Simulation summary

With MACE-MPA-0 (machine-learned potential), we obtain for the Ti-Ag-Zn compound Ti2AgZn in No. 123 a cell volume per atom of 16.5 Å3/atom.
With PBEsol, we obtain for the Mn-Co-Ni compound MnCoNi in No. 156 a cell volume per atom of 10.2 Å3/atom.
Calculations on GeNi3PtSi3 in No. 6 (at 3 gigapascals) with PBEsol yield a cell volume per atom of 12.7 Å3/atom.
With PET-OMAD-S+D3(BJ) (machine-learned potential), we obtain for HfSnSSe3 in P3m1 (+1.5% biaxial strain in the (0001) plane) a cell volume per atom of 23.2 Å3/atom.
Calculations on silicon carbide (SiC) in No. 38 with non-SCC DFTB (tight binding) yield a cell volume per atom of 11.3 Å3/atom. In the lab, SiC (R3m) shows a volume of 10.35 Å³/atom (diffraction).
With PBE, we obtain for TaWMoP3 in Amm2 (+1.2% uniaxial strain along [100]) a cell volume per atom of 15.2 Å3/atom.
Calculations on hafnium mononitride (HfN) in No. 194 (+2.4% [0001] uniaxial strain) with r2SCAN yield a cell volume per atom of 11.7 Å3/atom. In experiments on unstrained HfN (Fm-3m), the volume is 11.53 Å³/atom (diffraction).
Calculations on ordered Si0.5Sn0.5 in No. 25 with SevenNet-l3i5 (machine-learned potential) yield a cell volume per atom of 27.4 Å3/atom.
With PBE, we obtain for bismuth lead tantalum oxide (BiPb2TaO6) in No. 225 a cell volume per atom of 15.9 Å3/atom.
Calculations on potassium cadmium phosphide (K4CdP2) in No. 166 with PBE yield a cell volume per atom of 36.9 Å3/atom.
Calculations on CGe7Si8 in No. 5 ((001)-plane biaxial strain: +1.5%) with PET-MAD-S 1.6 (machine-learned potential) yield a cell volume per atom of 19.9 Å3/atom.
With PBEsol, we obtain for sodium lithium niobium oxide (NaLiNb2O6) in No. 146 a cell volume per atom of 11.4 Å3/atom.
With PBEsol, we obtain for yttrium barium copper oxide (YBa2Cu3O7) in No. 47 a cell volume per atom of 13.0 Å3/atom. In the lab, it shows a volume of 13.24 Å³/atom (diffraction).
With PBE, we obtain for ordered InAs0.6Sb0.4 in No. 5 a cell volume per atom of 32.2 Å3/atom.
With GFN1-xTB (tight binding), we obtain for luzonite-type In0.25Ga0.75P a cell volume per atom of 23.1 Å3/atom.
With PBE, we obtain for bcc tantalum metal a cell volume per atom of 18.2 Å3/atom. In experiments on it, the volume is 18.01 Å³/atom (diffraction).